Calculated properties

formula & symmetry & system & method & remark & result & expt. \\
\hline
orthorhombic Hf$_2$CSi & #25 & - & PET-MAD-S 1.6 (machine-learned potential) & without LO-TO splitting & highest-frequency Γ mode without LO–TO splitting 422 cm^-1 & - \\
tetragonal GeBiGaSe$_4$ & #119 & - & DFT-r2SCAN & - & average volume per atom 24.8 Å3/atom & - \\
Al3As2Sb & P3m1 & -3% biaxial strain in the (11-20) plane & PBE0@PBE & - & computed E$_g$ (direct) 1.919 eV & - \\
chalcopyrite CdGeAs$_2$ & - & biaxially strained by +1.5% in the (001) plane & DFT-r2SCAN & without LO-TO splitting & highest-frequency Γ mode without LO–TO splitting 259 cm^-1 & unstrained CdGeAs2 (I-42d): highest zone-centre phonon = 273.7 cm⁻¹ (room-temperature micro-Raman) \\
trigonal NbWMo & #156 & biaxially strained by -2% in the (0001) plane & DFT-PBEsol & - & mean Fermi speed 7.705 10⁵ m/s; elastic strain energy 15.37 meV per atom; mean biaxial stress (tension positive) -7.527 GPa & - \\
orthorhombic BaSnTi$_2$O$_6$ & #38 & - & WC & - & average volume per atom 12.8 Å3/atom & - \\
CoPd2Si6 & I4/mmm & - & DFT-PBE & - & lowest Γ-point phonon frequency excluding acoustic modes (imaginary reported as negative) 80.11 cm^-1 & - \\
orthorhombic GeO & #36 & - & rev-vdW-DF2 & - & D$_{calc}$ 4.887 g cm⁻³; mean NN distance 1.955 Å; unit-cell edge length a 4.495 Å; length of lattice vector b 4.782 Å; c lattice constant 11.21 Å; ⟨d$_{NN}$⟩ (Ge site, 4-fold coordination) 2.165 Å & - \\